Calculations on the (110) surface of galena (PbS) (space group Fm-3m) (8.3 Å film) with PBEsol yield a computed minimum direct band gap of 1.298 eV. When bulk PbS (rocksalt, Fm-3m) is measured, the smallest direct gap is 0.41 eV (300 K, direct).
Calculations on a (111) slab of FeNi₃ (thickness t ≈ 8 Å) with r2SCAN yield a vacuum work function of 5.10 eV.
Calculations on a neutral Cu interstitial in NbWSe4 (space group P-6m2) (under -2.4% of biaxial strain in the (0001) plane, 24-atom cell) with LDA (remark: doubtful) yield a density of states N(E) averaged over approximately EF ± 0.4 eV of 0.324 states/eV per atom.
With r2SCAN+D3(BJ), we obtain for a neutral As vacancy defect (next to 3 Ga and 1 In) in AlGa₂In₂As₅ (space group Cm) (30 atoms per supercell, pure elements as reference) (remark: doubtful: it includes the strain energy of another functional's geometry) an energy of formation of 3.42 eV.
With r2SCAN+D3(BJ), we obtain for a two-dimensional structure of Janus SnSSe (1-layer slab) (remark: doubtful) an electron affinity χ of 5.09 eV.
With PBEsol, we obtain for ZnMgO₂ (010) (space group Pmmn) (slab thickness = 4.2 Å) an electron affinity χ of 3.11 eV.
With PBE, we obtain for the (11-20) surface of Al2GaP2As (space group P3m1) (3.9 Å film) a computed minimum direct band gap of 2.119 eV.
With r2SCAN, we obtain for TiTaSi₂ (100) (space group Cmmm) (slab thickness = 8.9 Å) a vacuum work function of 4.09 eV.
With PET-MAD-S 1.6 (machine-learned potential), we obtain for Mg₆As₂BiSb (space group Fmm2) a GH of 25.93 GPa, a Young's modulus (Voigt–Reuss–Hill average) of 64.24 GPa, a maximum zone-centre phonon frequency ω_max of the modelled cell of 322.9 cm⁻¹ and a Mg₃AsSb–Mg₃AsBi mixing energy (Pm endmembers as reference) of 0.222 meV/atom.
With HSE06@PBE, we obtain for ZnSiO₃ (space group Ibam) a computed energy gap of 5.42 eV.
Calculations on a neutral native Hf interstitial in Hf₂SSe₂Te (space group P3m1) (+1.2% biaxial epitaxial strain on (0001) (ordered-phase indexing), 24-atom simulation cell, elemental phases as reference) with PBE (remark: doubtful: it includes the strain energy of another functional's geometry) yield an energy of formation of -0.64 eV.
With rev-vdW-DF2, we obtain for a two-dimensional structure of 3R graphite (C) (number of layers: 2) (remark: doubtful) a vacuum work function of 4.45 eV. As measured, C (graphene, P63/mmc) has a work function of 4.6 eV (monolayer).
Calculations on Nb replacing Mo in MoNiP₂ (space group P6₃/mmc) (1 of 8 replaced) with PBE yield a density of states N(E) averaged over approximately EF ± 0.4 eV of 0.334 states/eV per atom.
Calculations on MoHfN₂ (112̄0) (space group P6̄m2) (slab thickness = 5.9 Å) with PBE (remark: doubtful: it includes the strain energy of another functional's geometry) yield a surface formation energy of 2.22 J/m².
With PBE+D3(BJ), we obtain for Ge (111) (H-terminated 9.8 Å slab) an ionization energy of 4.50 eV.
Calculations on CoAs (010) (space group Pnma) (slab thickness = 3.5 Å) with PBE (remark: doubtful) yield a magnetic moment per atom of 0.05 Bohr magnetons per atom.
Calculations on Al₂PAs (112̄0) (space group R3m) (slab thickness = 11.8 Å) with r2SCAN (remark: doubtful: it includes the strain energy of another functional's geometry) yield a surface formation energy of 0.93 J/m².
With PBEsol, we obtain for a neutral interstitial Li atom in Ta₂HfMgO₈ (space group P2) (24 atoms/cell) (remark: doubtful: the moment doesn't fit the electron count, so bands are partly filled on this k-mesh) a computed largest eigenvalue gap in the neighborhood of the Fermi level of 3.654 eV and a computed gap between the highest occupied and lowest unoccupied levels of 0.000 eV.
With MACE-MPA-0 (machine-learned potential), we obtain for a neutral O vacancy defect in CuO (space group P4₂/mmc) (32-atom host supercell, Cu-rich regime) an energy of formation of 0.65 eV.
With PBEsol, we obtain for a neutral native Sn interstitial in rock-salt SnSe (space group Fm3̄m) (32 atoms/cell) a largest displacement magnitude among host-lattice atoms of 0.345 Å.
Calculations on SnGe₃ (space group P3m1) with r2SCAN yield a density of states N(E) averaged over approximately EF ± 0.2 eV of 0.047 states/eV per atom.
With PBE, we obtain for Au substituting for Co in Co2Ag (space group P-3m1) (5.56% Au) a density of states N(E) averaged over approximately EF ± 0.4 eV of 0.912 states/eV per atom, a degree of spin polarisation around EF of -65.33 %, a net μ_spin per cell of 29.11 μB and a largest atomic spin magnetic moment of 1.776 μB.
Calculations on a neutral Sc vacancy defect (6-fold site) in AlSc₂Y₂PN₄ (space group Imm2) (30 atoms/cell) with LAK (remark: doubtful) yield a net μ_spin per cell of 1 μB and a largest atomic spin magnetic moment of 0.262 μB.
Calculations on Si replacing As (site 2 of 3) in Be₄Ca₂As₃P (space group P1) (1 of 15 replaced) with r2SCAN yield a computed largest eigenvalue gap in the neighborhood of the Fermi level of 0.785 eV and a computed gap between the highest occupied and lowest unoccupied levels of 0.000 eV.